1. lead(II) oxide in Pnma: r2SCAN+rVV10 calculated E$_g$^dir 2.30 eV [experiment: PbO (P4/nmm): smallest direct gap 2.84 eV (300 K, optical absorption)]
2. As1 B2 P1 in P3m1, (10$\bar{1}$0) slab: r2SCAN+rVV10 surface energy γ 1.6 J/m^2
3. Pd$_2$Cd$_3$In$_2$ intermetallic in Ibam: r2SCAN mean atomic volume 20 Å³ per atom
4. Ca3CdZnAs2S2 in R3m: r2SCAN+rVV10, harmonic lowest Γ-point optical phonon frequency (r2SCAN, negative if imaginary) 51 cm⁻¹, highest Γ-point phonon frequency without LO-TO splitting (r2SCAN) 295 cm⁻¹, r2SCAN frequency of the softest cell-doubling mode (imaginary shown as negative) 31 cm⁻¹, softest unstable phonon frequency calculated with the r2SCAN functional (negative, or 0 if there is none) 0 cm⁻¹, highest frequency in the r²SCAN phonon dispersion 319 cm⁻¹, average phonon frequency (r2SCAN) 164 cm⁻¹
5. SrBi$_2$O$_4$ (strontium bismuth oxide) in P4$_2$/mbc: r2SCAN+rVV10 magnetic moment 0.0 μB/atom
6. CuBe$_2$GaTe$_4$ (copper beryllium gallium telluride) in I$\bar{4}$, (103) slab: r2SCAN+rVV10 surface energy γ 0.7 J/m^2
7. cadmium metaarsenate in P$\bar{3}$1m: QSGW with the vertex bandgap E$_g$ (QSGW + vertex) 5.63 eV, lowest direct QP bandgap (QSGW incl. vertex correction) 6.14 eV
8. BaSc$_4$RuIr$_3$ intermetallic in P4/nmm: r2SCAN magnetic moment 0.0 μB/atom
9. germanium ditelluride in P6$_3$mc, (10$\bar{1}$1) slab: r2SCAN+rVV10 (remark: perhaps lowered by a distortion) surface energy γ 0.3 J/m^2
10. Y5Ni2Au3Pb5 in Imm2, neutral Pb vacancy: r2SCAN ΔM$_{tot}$ per vacancy 0.00 μB
11. Mn5Ga2B2 in Cmce, (100) surface: r2SCAN (remark: on (100), next to Ga and Mn) dissociative adsorption barrier of gas-phase N$_2$ (r2SCAN) 1.16 eV, r²SCAN co-adsorption energy of adjacent N$_2$ fragments -1.07 eV, TS energy for N$_2$ bond scission calculated with the r2SCAN meta-GGA 1.160 eV
12. monoclinic LaAcN₂ in Cm, no. 8: r2SCAN+rVV10 formation energy from the elements -1.5 eV atom⁻¹